Calculated properties

| Crystal | Space group | System | observed | Functional | Remark | Result |
|---|---|---|---|---|---|---|
| rhombohedral CdLi4N2 | R-3m | - | - | PET-OMat-S (machine-learned potential) | without LO-TO splitting | highest-frequency Γ mode without LO–TO splitting 609 1/cm |
| BiTeSe | C2/m | on the lattice of SbTeSe | - | r2SCAN | - | mean nearest-neighbor separation 2.688 angstrom; average distance from the Bi site to its 6 nearest neighbors 3.059 angstrom |
| monoclinic YNa2SbTe4 | P2/m | fixed Na2LaSbTe4 cell | - | PBEsol | without LO-TO splitting | highest-frequency Γ mode without LO–TO splitting 170 1/cm |
| LuScNb2O8 | Cm | - | - | HSE06 | - | calculated lowest direct bandgap 5.393 eV |
| rhombohedral In4BSb5 | R3m | - | - | r²SCAN+SOC | doubtful: it includes the strain energy of another functional's geometry | ΔHf 0.05 eV per atom |
| tetragonal Ga2SiSe | I-42d | -1% isotropic strain within the (100) plane | - | PBEsol | - | lowest zone-centre optic mode frequency (negative when imaginary) 65.15 1/cm |
| rhombohedral ZnHg3MgTe5 | R3m | -2.4% uniaxial strain parallel to [11-20] | - | HISS | - | calculated lowest direct bandgap 0.785 eV; energy difference ΔE with respect to the unstrained lattice 3.037 meV/atom; applied uniaxial stress (σ > 0 for tension) -1.221 GPa |
| tetragonal InAuAt4 | I-4 | fixed AgInAt4 cell | - | PBEsol | - | lowest zone-centre optic mode frequency (negative when imaginary) 15.14 1/cm |
| trigonal YLiS2 | P-3m1 | - | - | SOGGA | - | ΔHf -1.81 eV per atom |
| rhombohedral ThOHF | R-3m | - | - | LDA | - | average volume per atom 12.3 A^3/atom |
| orthorhombic Mg2CdSeTe2 | C222 | - | - | HSE06 | - | calculated energy gap 1.58 eV |
| LaCo4Ga | Cmmm | - | LaCo4Ga (alloy, P6/mmm): ordered moment 0.6 μB (for Co, 293 K, neutron powder diffraction) | HSE06 | - | electronic density of states near the Fermi level (within about 0.4 eV) 0.333 states/eV per atom; electron spin polarization in an energy window around EF 11.33 %; largest atomic spin magnetic moment 2.170 Bohr magnetons |